PBEsol gives orthorhombic MnCo2Ni5 in Cmmm an electronic density of states near the Fermi level (within about 0.2 eV) of 1.189 states/eV per atom, a spin polarization around the Fermi energy of -38.97 % and a max. atomic spin moment m_s of 2.859 μB.
PBEsol+SOC predicts that Fe2MnPd in Fm-3m (at 20 GPa) has an electronic density of states near the Fermi level (within about 0.2 eV) of 1.815 states/eV per atom, a max. atomic spin moment m_s of 2.330 μB and a largest orbital moment magnitude on any atom of 0.051 μB.
LDA predicts that hexagonal ZrAgZn in P-62m has an electronic density of states near the Fermi level (within about 0.2 eV) of 0.828 states/eV per atom.
r²SCAN predicts that tetragonal CoZn6Pd in P4/mmm has an electronic density of states near the Fermi level (within about 0.2 eV) of 0.477 states/eV per atom.
r2SCAN+D3(BJ) predicts that monoclinic As2Te5 in C2/m has an electronic density of states near the Fermi level (within about 0.2 eV) of 0.095 states/eV per atom.
r²SCAN gives tetragonal LiAg4Zn4 in I4/mmm an electronic density of states near the Fermi level (within about 0.2 eV) of 0.245 states/eV per atom, a Voigt–Reuss–Hill shear modulus of 28.30 GPa, an E_Hill of 76.84 GPa, an elastic stiffness c11 of 140.4 GPa, an elastic stiffness c12 of 41.19 GPa and an elastic stiffness c13 of 83.43 GPa.
PBEsol predicts that monoclinic AuMnS2 in C2/c has an electronic density of states near the Fermi level (within about 0.2 eV) of 0.427 states/eV per atom, a spin polarization around the Fermi energy of -37.72 % and a max. atomic spin moment m_s of 2.102 μB.
rMS-RPBEl gives monoclinic W2Nb2C3 in C2/m an electronic density of states near the Fermi level (within about 0.2 eV) of 0.365 states/eV per atom.
revTPSS predicts that tetragonal RhCo3Al4 in P4/mmm (uniaxial [001] strain of +2.25%) has an electronic density of states near the Fermi level (within about 0.2 eV) of 0.499 states/eV per atom.
LDA gives trigonal Ta4V5 in P-3m1 (fixed Ta4Nb5 cell) an electronic density of states near the Fermi level (within about 0.2 eV) of 2.011 states/eV per atom and a max. atomic spin moment m_s of 0.000 μB.
r²SCAN gives orthorhombic NiRhAl4 in Cmmm an electronic density of states near the Fermi level (within about 0.2 eV) of 0.224 states/eV per atom.
r²SCAN gives IrPd2 in I4/mmm (at 8 GPa) an electronic density of states near the Fermi level (within about 0.2 eV) of 1.646 states/eV per atom and a mean Fermi speed of 3.430 10⁵ m/s.
r²SCAN predicts that tetragonal LaAuGa6 in P4/mmm ((001) plane strained biaxially by +1.5%) has an electronic density of states near the Fermi level (within about 0.2 eV) of 0.254 states/eV per atom, an E_strain of 3.873 meV atom⁻¹ and an average in-plane stress (tensile positive) of 1.969 GPa.
SCAN+rVV10 predicts that tetragonal FeCu3Ni3 in I4mm has an electronic density of states near the Fermi level (within about 0.2 eV) of 0.852 states/eV per atom, a spin polarization around the Fermi energy of -49.15 % and a max. atomic spin moment m_s of 2.873 μB.
r²SCAN predicts that tetragonal TaMo8 in I4/mmm ((100) plane strained biaxially by +1.5%) has an electronic density of states near the Fermi level (within about 0.2 eV) of 0.524 states/eV per atom, an E_strain of 10.81 meV atom⁻¹ and an average in-plane stress (tensile positive) of 7.460 GPa.
WC gives TaRh2 in Cmmm an electronic density of states near the Fermi level (within about 0.2 eV) of 0.502 states/eV per atom.
PBEsol predicts that CoPtCu5 in Cm (+2% biaxial strain in the (001) plane) has an electronic density of states near the Fermi level (within about 0.2 eV) of 0.723 states/eV per atom, a spin polarization around the Fermi energy of -55.40 %, a max. atomic spin moment m_s of 1.627 μB, an E_strain of 8.440 meV atom⁻¹ and an average in-plane stress (tensile positive) of 5.633 GPa.
LDA+SOC predicts that tetragonal Mo2WAl in P4/mmm has an electronic density of states near the Fermi level (within about 0.2 eV) of 0.920 states/eV per atom and a mean Fermi speed of 3.144 10⁵ m/s.
When unstrained MnGa4 (cubic PtHg4 type, Im-3m) is measured, the ordered moment is 0.8 μB (for Mn, 1.5 K, neutron powder diffraction). LDA gives MnGa4 in Im-3m (+4.5% shear strain between [110] and [001]) (remark: not the ground state) an electronic density of states near the Fermi level (within about 0.2 eV) of 0.541 states/eV per atom, a spin polarization around the Fermi energy of 34.33 % and a max. atomic spin moment m_s of 0.447 μB.
r²SCAN predicts that HfRhNiZn in I-4m2 has an electronic density of states near the Fermi level (within about 0.2 eV) of 0.321 states/eV per atom and a mean Fermi speed of 6.127 10⁵ m/s.
r2SCAN+rVV10 predicts that orthorhombic NiPd4In in Cmmm (under an applied pressure of 3 GPa) has an electronic density of states near the Fermi level (within about 0.2 eV) of 0.660 states/eV per atom, a spin polarization around the Fermi energy of -46.43 % and a max. atomic spin moment m_s of 0.838 μB.
PBEsol predicts that Ag2HgSbTe4 in I-42m has an electronic density of states near the Fermi level (within about 0.2 eV) of 0.436 states/eV per atom.
MN15-L predicts that Co2Ni3 in I4/mmm has an electronic density of states near the Fermi level (within about 0.2 eV) of 0.815 states/eV per atom, a spin polarization around the Fermi energy of -70.42 % and a max. atomic spin moment m_s of 2.050 μB.
PBEsol gives RuNi2Pt2Pd in P4/mmm (+1% biaxial strain in the (001) plane) an electronic density of states near the Fermi level (within about 0.2 eV) of 1.544 states/eV per atom, a spin polarization around the Fermi energy of -39.13 %, a max. atomic spin moment m_s of 0.560 μB, an E_strain of 2.467 meV atom⁻¹ and an average in-plane stress (tensile positive) of 2.920 GPa.
HSE06 predicts that trigonal Al3SbAs2 in P-3m1 has an electronic density of states near the Fermi level (within about 0.2 eV) of 0.244 states/eV per atom.
r²SCAN gives monoclinic Co2Fe5Pd3 in P2/m an electronic density of states near the Fermi level (within about 0.2 eV) of 0.556 states/eV per atom, a spin polarization around the Fermi energy of -57.90 % and a max. atomic spin moment m_s of 3.218 μB.
Experimentally, unstrained SrFeO3 (cubic perovskite, Pm-3m) has an ordered moment of 2.7 μB (for Fe, spiral order, near-stoichiometric oxygen). PBEsol predicts that cubic SrFeO3 (biaxially strained by +2% in the (001) plane, cell otherwise fixed) has an electronic density of states near the Fermi level (within about 0.2 eV) of 0.230 states/eV per atom, a spin polarization around the Fermi energy of -27.73 %, a max. atomic spin moment m_s of 2.816 μB, an E_strain of 10.25 meV atom⁻¹ and an average in-plane stress (tensile positive) of 7.511 GPa.
HSE06 predicts that Nb2W4Mo3 in P-3m1 has an electronic density of states near the Fermi level (within about 0.2 eV) of 0.319 states/eV per atom.
HSE06 gives trigonal Ta2Re7 in P-3m1 an electronic density of states near the Fermi level (within about 0.2 eV) of 0.553 states/eV per atom.
SCAN+rVV10 predicts that monoclinic MnFeB8 in P2/m has an electronic density of states near the Fermi level (within about 0.2 eV) of 0.164 states/eV per atom, a spin polarization around the Fermi energy of -33.23 % and a max. atomic spin moment m_s of 0.718 μB.
HSE03 predicts that tetragonal Hf3Ge2 in P4/mbm has an electronic density of states near the Fermi level (within about 0.2 eV) of 0.535 states/eV per atom.
r²SCAN predicts that TiCdMg2 in P4/mmm has an electronic density of states near the Fermi level (within about 0.2 eV) of 0.899 states/eV per atom and a mean Fermi speed of 3.295 10⁵ m/s.